Simulation summary

- PdSiTe (F-43m): DFT-PBEsol bulk modulus 102 GPa
- Se2Te (C2): HSE06+D3 density 5.155 g/cm³, mean distance to the nearest neighbour 2.439 Å, lattice constant a 8.063 Å, lattice constant b 4.391 Å, lattice constant c 5.198 Å, β of the conventional cell 91.45 °
- ordered CGe0.5Si0.5 (P3m1): DFT (r2SCAN) energy of formation 0.68 eV/atom
- AlVO4 (F-43m), (001) biaxial strain, ε = -2%: DD-RSH-CAM calculated band gap 8.21 eV
- Ag5Sn (P-62m), +2% biaxial strain in the (0001) plane: DFT-PBEsol density of states within about 0.2 eV of the Fermi level 0.322 states/eV per atom, mean in-plane stress, positive in tension 3.236 GPa
- Rb2InScS4 (P-3m1): PET-MAD-S 1.6 (machine-learned potential) elastic constant C44 25.34 GPa, Poisson's ratio (Hill average) 0.269, longitudinal speed of sound in a polycrystal 4.731 km/s, transverse speed of sound in a polycrystal 2.659 km/s, elastic Debye temperature 301.8 K
- K4CdBi2 (R-3m): M06-2X calculated smallest direct gap 2.501 eV
- ordered In0.2Ga0.8As (R3m): PET-OMat-S (machine-learned potential) lowest optical phonon at the zone centre (negative if imaginary) 35.39 cm⁻¹
- MoW3N8 (P-6m2): DFT (r2SCAN) (remark: doubtful) mean electron mass 0.79 m_e
- Au2HPS4 (P1): sX-LDA calculated band gap 2.52 eV
- ordered NaMg0.5Hg0.5F3 (R3), -0.5% [1-100] uniaxial strain: DFT (LDA) volume 12.6 Å³/atom
- Ga2O3 (Pbcn), -1% [001] uniaxial strain: DFT (r2SCAN) (remark: without LO-TO splitting) top optical phonon 749 cm-1; vs experimental value: unstrained Ga2O3 (monoclinic beta, C2/m): highest zone-centre phonon = 766.7 cm⁻¹ (single crystal, 300 K, Raman scattering)
- Li3PSe3S (Cm): GW (G0W0@HSE06) calculated band gap 4.05 eV
- NiPdAu2Sn8 (I4/mmm): hybrid DFT (HSE06) volume 23.3 Å³/atom
- Pt3Au6ZnHg2 (Cmm2), (100) biaxial strain, ε = +1%: DFT (r2SCAN) volume 17.3 Å³/atom
- KGaSe2 (I4/mcm), on the lattice of KGaPo2: hybrid DFT (HSE06) (remark: without LO-TO splitting) top optical phonon 235 cm-1
- RbMgAgTe2 (I-4m2): PET-OMAD-S+D3(BJ) (machine-learned potential) shear modulus (Hill average) 15.04 GPa, Young's modulus (Hill average) 38.58 GPa, elastic constant C11 59.35 GPa, elastic constant C12 13.44 GPa, elastic constant C13 18.15 GPa, elastic constant C33 48.15 GPa
- RuAl3 (P-3m1): DFT-PBEsol density of states within about 0.2 eV of the Fermi level 0.558 states/eV per atom, Drude plasma energy (mean over directions) 7.030 eV, Drude plasma energy (in the basal plane) 6.674 eV, Drude plasma energy (along c) 7.694 eV, resistivity times mean free path, ρλ (mean over directions) 7.759 10⁻¹⁶ Ω m², resistivity times mean free path, ρλ (in the basal plane) 8.421 10⁻¹⁶ Ω m²
- Y2HfTi3Ir4 (C222), -1.6% uniaxial strain along [100]: DFT-PBEsol volume 19.3 Å³/atom
- MnMo3S8 (R-3m): rVV10 density of states within about 0.4 eV of the Fermi level 0.591 states/eV per atom, spin polarisation near the Fermi level 15.06 %, shear modulus (Hill average) 21.92 GPa, Young's modulus (Hill average) 55.99 GPa, elastic constant C11 112.8 GPa, elastic constant C12 19.91 GPa
- Na3ScCl6 (R-3): DFT (r2SCAN) lattice constant a 6.958 Å, lattice constant c 17.77 Å, density 2.183 g/cm³, mean distance to the nearest neighbour 2.578 Å, mean distance from Na to its 6 nearest neighbours 2.826 Å
- Zn3Hg3SeTe5 (Pmm2): DFT (r2SCAN) energy of formation -0.39 eV/atom
- Sc2HfO (Cmmm): DFT-PBEsol energy of formation -1.49 eV/atom
- Rb2Li2Cd2Se3S (C2): DFT-PBEsol static permittivity 11.3
- NbTi3 (I4/mmm): DFT-PBEsol elastic constant C13 119.0 GPa, elastic constant C33 176.7 GPa, elastic constant C44 39.54 GPa, Poisson's ratio (Hill average) 0.410
- Hf2Zr2CN3 (P-3m1): optB86b-vdW energy of formation -1.68 eV/atom
- CsTaOBrF3 (P1): HSE06+D3(BJ) (remark: doubtful) mean electron mass 1.57 m_e
- TaTiMo10 (C2/m): HSE03 volume 15.6 Å³/atom
- ferroelectric LiNbO3 (R3c), (11-20) biaxial strain, ε = -0.5%: N12 volume 10.3 Å³/atom; vs experimental value: unstrained LiNbO3 (R3c): volume = 10.63 Å³/atom (293 K, diffraction)
- CsHS (P21/m): DFT (r2SCAN) density 2.950 g/cm³, mean distance to the nearest neighbour 1.973 Å, lattice constant a 4.877 Å, lattice constant b 5.395 Å, lattice constant c 7.265 Å, β of the conventional cell 102.2 °
- Ta3Nb5Pt2 (Amm2): MACE-MPA-0 (machine-learned potential) bulk modulus 197 GPa
- CdY2Ag (P4/mmm): HISS (remark: without LO-TO splitting) top optical phonon 154 cm-1